First-principles data

When Tm (P63/mmc) is measured, the bulk modulus is 44.4 GPa (300 K). With revTPSS, we obtain for hcp Tm an incompressibility of 48 GPa. In experiments on NaBr (Fm-3m), the bulk modulus is 19.9 GPa (NaCl structure, 298 K, adiabatic). With r2SCAN, we obtain for rock-salt NaBr (Fm-3m) an incompressibility of 22 GPa. When Au (Fm-3m) is measured, the bulk modulus is 167 GPa. With r2SCAN+D4, we obtain for fcc Au an incompressibility of 162 GPa. Experimentally, Na2S (Fm-3m) has a bulk modulus of 49.4 GPa (antifluorite, isothermal, literature value used as model input). With PBEsol, we obtain for antifluorite Na2S an incompressibility of 29 GPa. In experiments on InSb (F-43m), the bulk modulus is 46.6 GPa (300 K, from measured elastic constants). Calculations on zinc-blende InSb (F-43m) with AM05 yield an incompressibility of 40 GPa. Measurements on FeOCl (Pmmn) find a bulk modulus of 45 GPa (FeOCl type, 6 K, XRD equation of state). With vdW-DF2, Reuss's bound, as under hydrostatic pressure, we obtain for FeOCl (Pmmn) an incompressibility of 29 GPa. With revPBE, we obtain for HoMnO3 (P63cm) an incompressibility of 144 GPa. Experiment gives NiSi (Pnma) a bulk modulus of 165 GPa (powder, 300 K, synchrotron X-ray diffraction in a diamond anvil cell). With B3LYP, we obtain for MnP-type NiSi (Pnma) an incompressibility of 157 GPa. In the lab, TlCl (Pm-3m) shows a bulk modulus of 24.04 GPa (CsCl type, single crystal, 300 K, adiabatic, ultrasonic pulse). With rVV10, we obtain for B2 TlCl an incompressibility of 31 GPa. When LiNbO3 (R3c) is measured, the bulk modulus is 112 GPa. Calculations on ferroelectric LiNbO3 (R3c) with HSE06 yield an incompressibility of 115 GPa. Measurements on Bi (R-3m) find a bulk modulus of 31.5 GPa (300 K). With HSE06+D3, on the crystal relaxed again in that, Reuss's bound, as under hydrostatic pressure, we obtain for rhombohedral Bi (remark: relaxed again to a volume 8% smaller than its ground state's) an incompressibility of 45 GPa. When KBr (Fm-3m) is measured, the bulk modulus is 14.8 GPa (NaCl structure, 298 K, adiabatic). Calculations on rock-salt KBr (Fm-3m) with r2SCAN+rVV10 yield an incompressibility of 18 GPa. In the lab, Ni (Fm-3m) shows a bulk modulus of 180 GPa (fcc, approximate value). Calculations on fcc Ni with vdW-DF-cx yield an incompressibility of 220 GPa. Experiment gives Ca(OH)2 (P-3m1) a bulk modulus of 31.6 GPa (single crystal, Brillouin scattering). Calculations on Ca(OH)2 (P-3m1) with AM05 yield an incompressibility of 30 GPa. With r2SCAN+D4, we obtain for Be2C (Fm-3m) an incompressibility of 209 GPa. Measurements on BaMgF4 (Cmc21) find a bulk modulus of 60.65 GPa (orthorhombic, 293 K, adiabatic, Hill average of single-crystal constants, ultrasonic pulse). With r2SCAN+D4, we obtain for BaMgF4 (Cmc21) an incompressibility of 61 GPa. Experiment gives ZnCO3 (R-3c) a bulk modulus of 124 GPa (compression equation of state). Calculations on calcite-type ZnCO3 with r2SCAN+D3, Reuss's bound, as under hydrostatic pressure yield an incompressibility of 135 GPa. Experiment gives YS (Fm-3m) a bulk modulus of 93 GPa. Calculations on rock-salt YS (Fm-3m) with PBE+D3 yield an incompressibility of 102 GPa. When AgGaO2 (R-3m) is measured, the bulk modulus is 172 GPa (delafossite, powder, high-pressure X-ray diffraction). Calculations on alpha-AgGaO2 (R-3m) with PBEsol, Reuss's bound at 300 K, on the crystal relaxed again in that yield an incompressibility of 145 GPa. Measurements on La2O3 (P-3m1) find a bulk modulus of 113 GPa (A-type hexagonal). Calculations on hexagonal La2O3 with PBE+D3 yield an incompressibility of 119 GPa. Measurements on CeFe4P12 (Im-3) find a bulk modulus of 162 GPa (filled skutterudite, high-pressure X-ray diffraction). Calculations on filled skutterudite CeFe4P12 (Im-3) with r2SCAN yield an incompressibility of 169 GPa. When BiFeO3 (R3c) is measured, the bulk modulus is 100 GPa (powder, synchrotron XRD in a diamond anvil cell at room temperature). Calculations on α-BiFeO3 with r2SCAN+U yield an incompressibility of 112 GPa. As measured, Ti2AlC (P63/mmc) has a bulk modulus of 144 GPa (polycrystal, ultrasonic speeds of sound). With HSEsol, we obtain for Ti2AlC MAX phase an incompressibility of 158 GPa. Experiment gives InNbO4 (P2/c) a bulk modulus of 179 GPa (wolframite). Calculations on wolframite-type InNbO4 (on the r2SCAN structure) with RPA yield an incompressibility of 194 GPa. In the lab, CeCoIn5 (P4/mmm) shows a bulk modulus of 78.2 GPa (tetragonal HoCoGa5 type, powder, 295 K, high-pressure x-ray diffraction). Calculations on CeCoIn5 (P4/mmm) with LDA yield an incompressibility of 86 GPa. Experimentally, RhSb3 (Im-3) has a bulk modulus of 95 GPa (skutterudite). With r2SCAN+D3, we obtain for RhSb3 (Im-3) an incompressibility of 102 GPa. When CaCO3 (R-3c) is measured, the bulk modulus is 74.7 GPa (adiabatic). With AM05, Reuss's bound, as under hydrostatic pressure, we obtain for calcite (CaCO3) an incompressibility of 72 GPa. In the lab, Ti2GaN (P63/mmc) shows a bulk modulus of 189 GPa (hexagonal, fit to compression data up to about 50 GPa). With r2SCAN, we obtain for Ti2GaN (P63/mmc) an incompressibility of 172 GPa. Measurements on Ba2YCu3O7 (Pmmm) find a bulk modulus of 106 GPa (powder, 0 K, ultrasonic pulse-echo). With RPBE, we obtain for orthorhombic Ba2YCu3O7 an incompressibility of 89 GPa. With PBE+D3, we obtain for dioptase (CuSiO3·H2O) an incompressibility of 90 GPa. When Zr2InC (P63/mmc) is measured, the bulk modulus is 127 GPa (211 MAX phase, hexagonal, powder, high-pressure XRD in DAC). Calculations on Zr2InC MAX phase with HSE06 yield an incompressibility of 129 GPa. Calculations on YCu2 (Imma) with vdW-DF2 yield an incompressibility of 71 GPa.